{"compound": "Li₂MnSnSe₄", "space_group": "I4̄, no. 82", "method": "r2SCAN", "maximum site-projected spin moment [μ_B]": 4.369}
{"compound": "Sn₂TiGe₃Se₁₂", "space_group": "P1, no. 1", "system": "on the lattice of Sn2SiGe3Se12", "method": "HSE06", "calculated bandgap [eV]": 1.78}
{"compound": "Sc2In2Al3Sb7", "space_group": "Cm", "method": "PBEsol", "volume [Å³/atom]": 25.0}
{"compound": "ordered Si₀.₃Ge₀.₇", "space_group": "I4̄m2, no. 119", "system": "+1.6% uniaxial strain along [100]", "method": "PBEsol", "volume [Å³/atom]": 22.1}
{"compound": "HfCuIr₂Co₂Al₂", "space_group": "P4̄m2, no. 115", "system": "-3% biaxial strain in the (001) plane", "method": "PET-OMAD-S (machine-learned potential)", "elastic strain energy [meV per atom]": 10.29, "direction-averaged in-plane stress σip (positive for tension) [GPa]": -3.326}
{"compound": "SiF₄", "space_group": "I4̄3m, no. 217", "method": "r2SCAN+D3(BJ)", "remark": "doubtful: two programs disagree under rVV10", "volume [Å³/atom]": 14.8, "measured": "volume 15.83 Å³/atom (diffraction)"}
{"compound": "RuAl2", "space_group": "Fddd", "method": "r2SCAN+SOC", "calculated min. direct gap [eV]": 1.321}
{"compound": "TaCo₃B₂", "space_group": "P6/mmm, no. 191", "method": "HSE12s", "remark": "without LO-TO splitting", "highest optical phonon frequency at Γ [cm⁻¹]": 737}
{"compound": "Rh₆CuNiAl₄", "space_group": "I4/mmm, no. 139", "system": "+2.4% biaxial strain in the (001) plane, other dimensions held", "method": "PET-OMat-S (machine-learned potential)", "elastic strain energy [meV per atom]": 19.37, "direction-averaged in-plane stress σip (positive for tension) [GPa]": 9.186}
{"compound": "Y3Li4Ge4", "space_group": "Immm", "method": "PET-OMat-S (machine-learned potential)", "compression modulus [GPa]": 60}
{"compound": "CrRu3", "space_group": "Imm2", "method": "PET-OMat-S (machine-learned potential)", "E_f [eV atom⁻¹]": 0.02}
{"compound": "Cr₃Sn", "space_group": "Pm3̄n, no. 223", "system": "on the lattice of Cr3Al", "method": "PBEsol", "density of states within about 0.2 eV of the Fermi energy [states/eV per atom]": 0.792, "Voigt–Reuss–Hill shear modulus [GPa]": 145.1, "VRH Young's modulus [GPa]": 384.2, "elastic stiffness c11 [GPa]": 615.4, "elastic stiffness c12 [GPa]": 237.4, "elastic stiffness c44 [GPa]": 121.5}
{"compound": "KCd₂InS₄", "space_group": "I4̄2m, no. 121", "method": "PBEsol", "me* [m0]": 0.17}
{"compound": "Ba2Pd2SeS3", "space_group": "Ima2", "method": "r2SCAN", "E − E(Pm ordering) [meV per atom]": -1.021}
{"compound": "Cd₂Si", "space_group": "Fm3̄m, no. 225", "method": "r2SCAN", "density of states within about 0.2 eV of the Fermi energy [states/eV per atom]": 0.194, "average vF [10⁵ m/s]": 9.108}
{"compound": "CH₄N₂Se", "space_group": "P4̄2₁m, no. 113", "system": "+3% biaxial strain in the (001) plane, other dimensions held", "method": "HSE06+BSE", "binding energy Eb of the lowest-energy direct exciton [eV]": 2.379, "energy of the lowest optically active exciton [eV]": 3.329}
{"compound": "WTiSi2C4", "space_group": "P3m1", "system": "P3m1 order with 30% unlike pairs", "method": "PET-OMAD-S (machine-learned potential)", "E_f [eV atom⁻¹]": 0.07}
{"compound": "CrAg₄", "space_group": "P1̄, no. 2", "system": "on the lattice of CrPt4", "method": "BEEF-vdW", "density of states within about 0.4 eV of the Fermi energy [states/eV per atom]": 0.407, "maximum site-projected spin moment [μ_B]": 3.645}
{"compound": "Ba2WO5", "space_group": "Pnma", "system": "+0.5% biaxial strain in the (001) plane", "method": "HSE06", "calculated min. direct gap [eV]": 4.367, "elastic strain energy [meV per atom]": 0.171, "direction-averaged in-plane stress σip (positive for tension) [GPa]": 0.663, "measured": "unstrained Ba2WO5 (Pnma): band gap 3.9 eV (powder, UV-vis diffuse reflectance)"}
{"compound": "Hf₃Zr₃VBi₂", "space_group": "P6̄2m, no. 189", "method": "r2SCAN", "volume [Å³/atom]": 22.4}
{"compound": "ordered CaS₀.₈Se₀.₂", "space_group": "C2/m, no. 12", "method": "HSE06", "calculated min. direct gap [eV]": 3.748}
{"compound": "RhCo4Ga5", "space_group": "P4/mmm", "system": "+1% uniaxial strain along [001]", "method": "PBEsol", "volume [Å³/atom]": 11.9}
{"compound": "TaIrCu₄", "space_group": "F4̄3m, no. 216", "method": "PET-OMAD-S (machine-learned potential)", "Voigt–Reuss–Hill shear modulus [GPa]": 91.60, "VRH Young's modulus [GPa]": 241.9, "elastic stiffness c11 [GPa]": 357.7, "elastic stiffness c12 [GPa]": 157.6, "elastic stiffness c44 [GPa]": 86.35, "Poisson's ratio from the Hill-averaged bulk and shear moduli": 0.320}
{"compound": "C10H4N2S2", "space_group": "P21/c", "system": "+2% biaxial strain in the (010) plane", "method": "r2SCAN+rVV10", "calculated min. direct gap [eV]": 2.034}
{"compound": "L12 TiCo₃", "method": "MVS", "remark": "doubtful", "density of states within about 0.2 eV of the Fermi energy [states/eV per atom]": 0.935, "average vF [10⁵ m/s]": 2.556, "spin polarization near the Fermi level [%]": -91.65, "maximum site-projected spin moment [μ_B]": 1.259}
{"compound": "Ta2Mn2Cr3Ru", "space_group": "Pmmm", "method": "LDA", "remark": "doubtful", "calculated bandgap [eV]": 0.00}
{"compound": "Sb₂Te₃", "space_group": "R3̄c, no. 167", "method": "MACE-MPA-0 (machine-learned potential)", "volume [Å³/atom]": 35.8, "measured": "Sb2Te3 (R-3m): volume 31.97 Å³/atom (302 K, diffraction)"}
{"compound": "Ni₇Sn", "space_group": "P6̄m2, no. 187", "system": "-3.6% biaxial strain in the (0001) plane", "method": "SevenNet-0 (machine-learned potential)", "elastic strain energy [meV per atom]": 37.48, "direction-averaged in-plane stress σip (positive for tension) [GPa]": -15.62}
{"compound": "Sr₂Pt₄AgSb₃", "space_group": "P4̄m2, no. 115", "method": "PET-MAD-S 1.6 (machine-learned potential)", "volume [Å³/atom]": 22.7}
{"compound": "B3 BeS", "system": "+1.5% biaxial strain in the (111) plane", "method": "PBEsol", "me* [m0]": 0.36}
{"compound": "Pb₃S₂Te", "space_group": "P6₃mc, no. 186", "method": "PBEsol", "volume [Å³/atom]": 36.1}
{"compound": "MoIrRu3Ni3", "space_group": "P-4m2", "method": "r2SCAN", "compression modulus [GPa]": 291}